DFT (r2SCAN) predicts that Lu-123 (Ba2LuCu3O7) has an E_f of -2.04 eV atom⁻¹. r2SCAN+U predicts that Ba4Mn3PuO12 (C2/m) has a number of 5f electrons per plutonium atom in filled states of 4.8, an occupied Pu 5f band center relative to the valence band maximum of -1.44 eV, a number of 2p electrons per oxygen atom in filled states of 5.0 and an occupied O 2p band center relative to the valence band maximum of -2.89 eV. DFT (r2SCAN) predicts that YbGeF7 (P21) has a magnetic moment of 0.11 Bohr magnetons per atom. r2SCAN+rVV10 gives C10H16B2Cl6P2 (Cmc2_1) a principal component of the electric field gradient at the phosphorus site of -4.04 ×10²¹ V/m² and a quadrupole asymmetry parameter for phosphorus of 0.44. r2SCAN+U predicts that YMnGaO5 (Pbam) has a C44 of 76.6 GPa, a C55 of 95.8 GPa and a C66 of 93.8 GPa. DFT (r2SCAN) gives MgAlB4 (P6/mmm) a shear modulus of 142 GPa, a Young's modulus of 338 GPa, a transverse contraction ratio of 0.18, a mass per unit volume of 2.94 g/cm3, a B of 174 GPa and a universal anisotropic index of 2.8. r2SCAN + SOC predicts that Rb2TlGe2Cl7 (C2/m) has a valence-band spin-splitting energy of 0.00 meV, a spin-splitting coefficient αVB of 0.00 eV Å, a conduction-band spin splitting of 0.00 meV and a spin-splitting parameter α of the conduction band of 0.00 eV Å. DFT (r2SCAN) predicts that Ca2ScAlO (P4/mmm) has a Ca-3d N(EF) per eV per Ca atom of 0.19, a Sc-3d N(EF) per eV per Sc atom of 0.47, an Al-3p N(EF) per eV per Al atom of 0.22 and an O-2p N(EF) per eV per O atom of 0.002. DFT (r2SCAN) gives Y2Rh3IrSi4 (P-4m2) an E_f of -1.13 eV atom⁻¹. DFT (r2SCAN) gives SrAu2S4 (I4_1/a) a hole effective mass in the ab plane of 2.5 m0 and a hole eff. mass (c direction) of 1.9 m0. DFT (r2SCAN) predicts that SrLaMgTaO6 (F-43m) has a Bader partial charge averaged over Sr sites of 1.63 e, a Bader partial charge averaged over La sites of 2.19 e, a Bader partial charge averaged over Mg sites of 1.76 e, a Bader partial charge averaged over Ta sites of 2.98 e and a Bader partial charge averaged over O sites of -1.43 e. In experiments on Sm2RuGe2 (C2/m), the volume is 21.35 Å³/atom (diffraction). DFT (r2SCAN) predicts that Sm2RuGe2 (C2/m) has an average volume per atom of 21.6 Å^3/atom.